According to DFT-r2SCAN, W5SiB2 [I4/mcm] has a mean W Bader volume of 14.0 Å^3, a mean Si Bader volume of 13.2 Å^3 and a mean B Bader volume of 8.9 Å^3.
According to DFT-r2SCAN, HfPtGe [Pnma] has a V/N of 17 Å³/atom.
At the r2SCAN shifted to the HSE06 gap level, MgPuF6 [Fm-3m] shows a n(0) of 1.42, a high-frequency relative permittivity of 2.01, an index of refraction at 589 nm of 1.43, an Abbe number V_d of 65, a lowest photon energy with direct absorption coefficient α_dir ≥ 1 μm⁻¹ of 3.87 eV and a calculated absorption onset relative to the band gap of 0.01 eV.
At the r2SCAN+rVV10 level, C7H6N2O5 [Cc] shows a V/N of 10 Å³/atom. Experimentally, it has a volume of 10.44 Å³/atom (diffraction).
According to DFT-r2SCAN, V4Ru5Ga [P4/mmm] has a G of 108 GPa, an E of 283 GPa, a Poisson's coefficient ν of 0.31, a crystal density of 9.65 g/cm^3, a bulk modulus −V(∂P/∂V) of 251 GPa and a universal elastic anisotropy (A_U) of 0.03.
At the DFT-r2SCAN level, Li3Y2NpSe6 [C2/m] shows a V/N of 24 Å³/atom.
According to r2SCAN+U, CsFeF4 [P4/nmm] has a crystal density of 4.40 g/cm^3.
At the r2SCAN+rVV10 level, KTl2VSe4 [I-42m] shows a mean K Bader volume of 21.0 Å^3, a mean Tl Bader volume of 30.2 Å^3, a mean V Bader volume of 10.9 Å^3 and a mean Se Bader volume of 35.1 Å^3.
According to DFT-r2SCAN, PrMoO4Br [P-1] has a 5d-projected electron count per Pr site in the occupied bands of 1.2, a Pr 5d-band center vs. VBM (occupied states) of -3.49 eV, a 4d-projected electron count per Mo site in the occupied bands of 3.4, a Mo 4d-band center vs. VBM (occupied states) of -5.08 eV, a 2p-projected electron count per O site in the occupied bands of 4.7 and an O 2p-band center vs. VBM (occupied states) of -3.41 eV.
According to DFT-r2SCAN, Gd2Fe2I [P63/mmc] has an imaginary dielectric function ε_2 (interband only) at 0.5 eV of 10, an imaginary dielectric function ε_2 (interband only) at 0.75 eV of 10, an imaginary dielectric function ε_2 (interband only) at 1 eV of 10, an imaginary dielectric function ε_2 (interband only) at 1.25 eV of 6.7, an imaginary dielectric function ε_2 (interband only) at 1.5 eV of 9.3 and an imaginary dielectric function ε_2 (interband only) at 2 eV of 11.
At the DFT-r2SCAN level, YZrIr [Pnma] shows an average Bader charge of Y of 1.58 e, an average Bader charge of Zr of 1.33 e and an average Bader charge of Ir of -2.91 e.
According to r2SCAN+rVV10, C5H4AgN2O6Re [P21/c] has a mean Ag Bader volume of 19.6 Å^3, a mean Re Bader volume of 11.8 Å^3, a mean C Bader volume of 8.6 Å^3, a mean O Bader volume of 17.1 Å^3, a mean N Bader volume of 13.3 Å^3 and a mean H Bader volume of 4.1 Å^3.